DFT results

Task: estimate the PBEsol result for HfZr₂TiS₄O₄ (space group C2, No. 5).
Answer: volume per atom 17.6 Å^3/atom

Task: estimate the PBEsol result for fcc Co.
Answer: volume per atom 10.4 Å^3/atom
As measured, it has a volume of 11.17 Å³/atom (diffraction).

Q: What does PBEsol give for GaAs?
A: The volume per atom is 22.7 Å^3/atom.
In the lab, GaAs (F-43m) shows a volume of 22.59 Å³/atom (diffraction).

Q: What does PBE give for Ti₃NbAl₂C₂ (space group P3m1, No. 156)?
A: The volume per atom is 14.1 Å^3/atom.

Task: estimate the PBE result for FePd (space group R3̄m, No. 166).
Answer: volume per atom 13.9 Å^3/atom

Task: estimate the PBEsol+D3(BJ) result for ZnCdC₂O₆ (space group R3̄, No. 148).
Answer: volume per atom 10.2 Å^3/atom

Task: estimate the PBE result for Ta₃Se₃S (space group Cm, No. 8).
Answer: volume per atom 19.2 Å^3/atom

Q: What does PBEsol give for NaGa₄ (space group I4/mmm, No. 139)?
A: The volume per atom is 19.9 Å^3/atom.
As measured, NaGa4 (I4/mmm) has a volume of 20.17 Å³/atom (diffraction).

Task: estimate the PBE+D3(BJ) result for GeS₂ (space group P4₂/nmc, No. 137).
Answer: volume per atom 22.0 Å^3/atom
Experiment gives GeS2 (I-42d) a volume of 22.88 Å³/atom (diffraction).

Q: What does PBEsol give for WGeSi (space group P4/nmm, No. 129)?
A: The volume per atom is 14.2 Å^3/atom.

Task: estimate the PBEsol result for Ga₃Al₂NP₄ (space group R3m, No. 160).
Answer: volume per atom 18.4 Å^3/atom

Task: estimate the r2SCAN result for Mg₄AsBrCl₄ (space group Amm2, No. 38).
Answer: volume per atom 25.4 Å^3/atom

Q: What does PBEsol give for K₄ZnAsP (space group R3m, No. 160)?
A: The volume per atom is 33.9 Å^3/atom.

Q: What does r2SCAN give for InGa₃AlPAs₄ (space group Cm, No. 8)?
A: The volume per atom is 23.3 Å^3/atom.

Q: What does PBE+D3(BJ) give for MoReS3Se (space group Pm)?
A: The volume per atom is 17.7 Å^3/atom.

Task: estimate the PBEsol result for InGa2Al2AsSb4 (space group C2).
Answer: volume per atom 28.6 Å^3/atom

Task: estimate the PBE result for Ag₆SiSb (space group Pmm2, No. 25).
Answer: volume per atom 18.7 Å^3/atom

Task: estimate the r2SCAN result for Ni₃Sn (space group Pmmn, No. 59).
Answer: volume per atom 12.5 Å^3/atom
Experimentally, Ni3Sn (Fm-3m) has a volume of 13.37 Å³/atom (diffraction).

Q: What does PBEsol give for ScInN₂ (space group P4/mmm, No. 123)?
A: The volume per atom is 11.9 Å^3/atom.

Task: estimate the PBE result for FeNiB₂ (space group Pmn2₁, No. 31).
Answer: volume per atom 7.9 Å^3/atom

Task: estimate the PBE result for Ga₅AlSbAs₅ (space group P2, No. 3).
Answer: volume per atom 24.7 Å^3/atom

Q: What does PBE give for HfC (space group P63mc)?
A: The volume per atom is 15.0 Å^3/atom.

Q: What does PET-MAD-S 1.6 (machine-learned potential) give for Cd₄TeSe₃ (space group P4̄3m, No. 215)?
A: The volume per atom is 30.4 Å^3/atom.

Task: estimate the PET-OMat-S (machine-learned potential) result for Co2CuAg (space group Pmm2).
Answer: volume per atom 13.0 Å^3/atom